WC run on CdIn2SiAs4 (I-42m) finished: volume per atom = 25.9 A^3/atom
HSE06 run on orthorhombic SrCrMn₂F₈ (Cmmm, orthorhombic) (remark: not the ground state) finished: volume per atom = 14.8 A^3/atom
PET-MAD-S 1.6 (machine-learned potential) run on tetragonal Rh₃PtAl₄ (P4/mmm, tetragonal) (remark: doubtful: it relaxed to a cell whose proportions differ from the given one's by over 8%) finished: volume per atom = 13.6 A^3/atom
SevenNet-0 (machine-learned potential) run on cubic Rb₃Bi finished: volume per atom = 47.1 A^3/atom
HSE06 run on monoclinic Pd₄Cu₃InSn (Cm, monoclinic) finished: volume per atom = 15.1 A^3/atom
PBEsol run on tetragonal PtCu₄ (I4/m, tetragonal) finished: volume per atom = 12.2 A^3/atom
PBEsol run on cubic Ti₂MoRh (Fm3̄m, cubic) finished: volume per atom = 14.6 A^3/atom
r²SCAN run on orthorhombic Ba₅Ca (Amm2, orthorhombic) finished: volume per atom = 61.4 A^3/atom
PET-MAD-S 1.6 (machine-learned potential) run on monoclinic Na₃CuHg₂Ge₂S₈ (C2, monoclinic) finished: volume per atom = 23.7 A^3/atom
PET-MAD-S 1.6 (machine-learned potential) run on rhombohedral TiNb₃CN₃ (R3m, rhombohedral) finished: volume per atom = 10.7 A^3/atom
WC run on BiSb3O2S4 (Cm) finished: volume per atom = 21.2 A^3/atom
r²SCAN run on monoclinic Mg₅NbO₆ (C2/m, monoclinic) finished: volume per atom = 9.7 A^3/atom
HSE06 run on monoclinic Al₂BNAsP (Cm, monoclinic) finished: volume per atom = 14.5 A^3/atom
SevenNet-0 (machine-learned potential) run on YPdAs (P63mc) finished: volume per atom = 20.2 A^3/atom
LDA run on orthorhombic magnesium telluride (Cmc2₁, orthorhombic) finished: volume per atom = 32.9 A^3/atom; vs measured: MgTe (P63mc): volume = 33.00 Å³/atom (diffraction)
PBEsol run on rhombohedral TiAlCl₆ (R3̄, rhombohedral) finished: volume per atom = 20.8 A^3/atom
HSE06 run on Zr2MoGe2 (P4/mbm) finished: volume per atom = 17.7 A^3/atom
AM05 run on zinc blende barium sulphide finished: volume per atom = 42.7 A^3/atom; vs measured: BaS (Fm-3m): volume = 32.58 Å³/atom (diffraction)
PBEsol run on Mg4SnS3Te2 (Cm) finished: volume per atom = 21.8 A^3/atom
r2SCAN+D3(BJ)-ATM run on α-rubidium telluride finished: volume per atom = 45.3 A^3/atom
r2SCAN+D3(BJ) run on TaNb3Se8 (Imm2) finished: volume per atom = 22.3 A^3/atom
r²SCAN run on tetragonal SrAl₆ (P4/mmm, tetragonal) finished: volume per atom = 22.1 A^3/atom
HSE06 run on trigonal FrK₂H₃ (P3̄m1, trigonal) finished: volume per atom = 26.5 A^3/atom
r²SCAN run on monoclinic Sr₂O₅I (C2, monoclinic) finished: volume per atom = 18.4 A^3/atom
MACE-MPA-0 (machine-learned potential) run on Sr2IrBiO6 (P-1) (remark: not the ground state; doubtful) finished: volume per atom = 14.7 A^3/atom
rSCAN run on rhombohedral ScPO₃ (R3m, rhombohedral) finished: volume per atom = 14.1 A^3/atom
PET-MAD-S 1.6 (machine-learned potential) run on tetragonal BaAg₃Sn (I4mm, tetragonal) finished: volume per atom = 26.2 A^3/atom
PET-OMat-S (machine-learned potential) run on tetragonal magnesium cyanamide (I4̄2d, tetragonal) finished: volume per atom = 14.3 A^3/atom
PBEsol run on monoclinic FeTi₂Si₂ (C2/m, monoclinic) finished: volume per atom = 13.7 A^3/atom
PET-OMAD-S (machine-learned potential) run on hexagonal dipotassium disulfide (P6̄2m, hexagonal) finished: volume per atom = 29.6 A^3/atom
r²SCAN run on RuCo4Al5 (P4/mmm) finished: volume per atom = 11.7 A^3/atom
PBEsol run on V3Mo2Rh (P4/mmm) finished: volume per atom = 13.8 A^3/atom